DFT results

- NdIr2Ge2 in #129: DFT (PBEsol) unit-cell parameter a 4.199 Å, unit-cell edge length c 10.07 Å, ρ 12.61 g/cc, nearest-neighbor distance averaged over all atoms 2.592 Å, minimum nearest-neighbour distance 2.412 Å [experiment: a = 4.222, c = 10.032 Å (CaBe2Ge2 type)]
- anti-Ruddlesden–Popper Ca4Bi2O: DFT (r2SCAN) unit-cell parameter a 4.743 Å, unit-cell edge length c 16.52 Å, ρ 5.309 g/cc, nearest-neighbor distance averaged over all atoms 2.714 Å, average distance between Bi and its 9 nearest neighbours 3.335 Å [experiment: a = 4.719 Å]
- Ta4Cr3 in #191: DFT (r2SCAN) unit-cell parameter a 4.867 Å, unit-cell edge length c 5.235 Å, ρ 13.61 g/cc, nearest-neighbor distance averaged over all atoms 2.588 Å, average distance between Ta and its 14 nearest neighbours 2.934 Å
- TiAgCu4 in #216, Au-on-Cu substitution (Au_Cu), 1 in 16: DFT (r2SCAN) unit-cell parameter a 6.865 Å, avg. dopant–NN distance (6 neighbors) 2.516 Å, lattice volume change on a per-atom basis 2.474 %
- zirconium tritelluride, 2D sheet: DFT (r2SCAN) unit-cell parameter a 3.989 Å, unit-cell edge length b 5.982 Å, thickness excluding van der Waals radii 6.755 Å
- TiRhCoSn in F-43m, In substituting for Sn, 1 in 8: DFT (r2SCAN) (remark: not the ground state) unit-cell parameter a 6.214 Å, avg. dopant–NN distance (8 neighbors) 2.706 Å, lattice volume change on a per-atom basis -0.083 %
- K2Ag2ZrTe4 in C222, V substituting for Zr, 1 in 4: DFT (r2SCAN) unit-cell parameter a 6.467 Å, unit-cell edge length b 14.65 Å, unit-cell edge length c 6.453 Å, avg. dopant–NN distance (4 neighbors) 2.605 Å, lattice volume change on a per-atom basis -0.824 %
- In8PAs3Sb4 in #25, Si-on-In substitution (Si_In) (site 8 of 8), 1 in 16: DFT (r2SCAN) unit-cell parameter a 4.463 Å, unit-cell edge length b 4.456 Å, unit-cell edge length c 25.03 Å, avg. dopant–NN distance (4 neighbors) 2.634 Å, lattice volume change on a per-atom basis -0.854 %